First-principles data

1. intermetallic NbW4Mo3 (Pmmm, No. 47): DFT-r2SCAN (remark: metallic, and in good metals electrons carry most of the heat) bulk over shear modulus 2.13, longitudinal sound speed 5.63 km/s, transverse sound speed 3.03 km/s, mean sound speed 3.38 km/s, Debye temperature 399 K, minimum lattice thermal conductivity 1.0 W/(m K)
2. CoMn2Ti3(PO4)6 (P1, No. 1): r2SCAN+U bulk over shear modulus 2.23, longitudinal sound speed 7.92 km/s, transverse sound speed 4.20 km/s, mean sound speed 4.69 km/s, Debye temperature 604 K, minimum lattice thermal conductivity 1.7 W/(m K)
3. C26H26Cu2N8O8 (P-1, No. 2): r2SCAN+rVV10 bulk over shear modulus 1.95, longitudinal sound speed 4.24 km/s, transverse sound speed 2.34 km/s, mean sound speed 2.61 km/s, Debye temperature 362 K, minimum lattice thermal conductivity 1.1 W/(m K)
4. Sm2Cu(SO4)2(TeO3)2 (P-1, No. 2): DFT-r2SCAN bulk over shear modulus 1.69, longitudinal sound speed 4.37 km/s, transverse sound speed 2.51 km/s, mean sound speed 2.79 km/s, Debye temperature 346 K, minimum lattice thermal conductivity 0.91 W/(m K)
5. yttrium titanium silicide (YTi2Si4) (Immm, No. 71): DFT-r2SCAN (remark: metallic, and in good metals electrons carry most of the heat) bulk over shear modulus 1.68, longitudinal sound speed 7.24 km/s, transverse sound speed 4.17 km/s, mean sound speed 4.63 km/s, Debye temperature 541 K, minimum lattice thermal conductivity 1.3 W/(m K)
6. Nb11Mo (Cmmm): DFT-r2SCAN (remark: metallic, and in good metals electrons carry most of the heat) bulk over shear modulus 8.83, longitudinal sound speed 4.89 km/s, transverse sound speed 1.53 km/s, mean sound speed 1.75 km/s, Debye temperature 199 K, minimum lattice thermal conductivity 0.65 W/(m K)
7. calcium silver arsenide (CaAgAs) (Pnma, No. 62): DFT-r2SCAN bulk over shear modulus 1.70, longitudinal sound speed 4.53 km/s, transverse sound speed 2.60 km/s, mean sound speed 2.89 km/s, Debye temperature 309 K, minimum lattice thermal conductivity 0.70 W/(m K); vs measured: CaAgAs (P-62m): Debye temperature = 278 K (single crystal, calorimetric, low-temperature Cp/T fit with T^3 and T^5 terms)
8. intermetallic Hf2RuIn (P4/mmm, No. 123): DFT-r2SCAN (remark: metallic, and in good metals electrons carry most of the heat) bulk over shear modulus 3.08, longitudinal sound speed 3.90 km/s, transverse sound speed 1.86 km/s, mean sound speed 2.09 km/s, Debye temperature 231 K, minimum lattice thermal conductivity 0.59 W/(m K)
9. pyrochlore Yb2Ti2O7: DFT-r2SCAN bulk over shear modulus 1.84, longitudinal sound speed 6.92 km/s, transverse sound speed 3.88 km/s, mean sound speed 4.32 km/s, Debye temperature 571 K, minimum lattice thermal conductivity 1.6 W/(m K)
10. silver tin fluoride (Ag2SnF8) (C2/m, No. 12): DFT-r2SCAN bulk over shear modulus 3.34, longitudinal sound speed 3.50 km/s, transverse sound speed 1.62 km/s, mean sound speed 1.82 km/s, Debye temperature 225 K, minimum lattice thermal conductivity 0.64 W/(m K)
11. intermetallic Sc5HfRh4 (P4/mmm, No. 123): DFT-r2SCAN (remark: metallic, and in good metals electrons carry most of the heat) bulk over shear modulus 2.33, longitudinal sound speed 5.09 km/s, transverse sound speed 2.66 km/s, mean sound speed 2.97 km/s, Debye temperature 339 K, minimum lattice thermal conductivity 0.85 W/(m K)
12. SrBi2Cu2O4Te2 (I4/mmm, No. 139): r2SCAN+rVV10 (remark: metallic, and in good metals electrons carry most of the heat) bulk over shear modulus 1.78, longitudinal sound speed 3.24 km/s, transverse sound speed 1.84 km/s, mean sound speed 2.04 km/s, Debye temperature 226 K, minimum lattice thermal conductivity 0.53 W/(m K)